{"formula": "triclinic Cs2NSe6", "sg": "P-1", "xc": "r²SCAN", "theoretical band gap [eV]": 1.1}
{"formula": "triclinic Pd3As5Br21", "sg": "P-1", "xc": "HSE", "theoretical band gap [eV]": 2.0}
{"formula": "KCuO", "sg": "I4/mmm", "xc": "HSE", "theoretical band gap [eV]": 2.9}
{"formula": "CsRhO2", "sg": "C2/m", "xc": "r²SCAN+rVV10", "theoretical band gap [eV]": 0.0}
{"formula": "monoclinic Tl3ScF6", "sg": "C2/c", "xc": "HSE", "theoretical band gap [eV]": 4.8}
{"formula": "tetragonal HgBr", "sg": "I4/mmm", "xc": "HSE", "theoretical band gap [eV]": 2.7}
{"formula": "C14 Laves phase ScTc2", "sg": "P63/mmc", "lab value": "band gap = 0 eV (a metal, no gap)", "xc": "r²SCAN", "theoretical band gap [eV]": 0.0}
{"formula": "CaMoO3", "sg": "Pnma", "xc": "r²SCAN+U", "theoretical band gap [eV]": 1.2}
{"formula": "hexagonal LuAgGa", "sg": "P-62m", "xc": "r²SCAN", "theoretical band gap [eV]": 0.0}
{"formula": "cubic Cs2KCoCl6", "sg": "Fm-3m", "xc": "GGA-PBE", "theoretical band gap [eV]": 1.1}
{"formula": "Hg3O2(SO4)", "sg": "Cm", "xc": "r²SCAN+rVV10", "theoretical band gap [eV]": 1.0}
{"formula": "CrN2", "sg": "Fd-3m", "case": "no spin", "xc": "r²SCAN", "theoretical band gap [eV]": 0.0}
{"formula": "monoclinic AlSbO2F4", "sg": "P2_1/c", "xc": "r²SCAN", "theoretical band gap [eV]": 3.2}
{"formula": "tetragonal In2ZrI6", "sg": "P4/mnc", "xc": "HSE", "theoretical band gap [eV]": 2.4}
{"formula": "CsBaBi", "sg": "P63/mmc", "case": "start: r²SCAN", "xc": "GW (G0W0 from r²SCAN)", "theoretical band gap [eV]": 1.2}
{"formula": "orthorhombic AgMgRhBr6", "sg": "Fdd2", "xc": "r²SCAN+rVV10", "theoretical band gap [eV]": 1.5}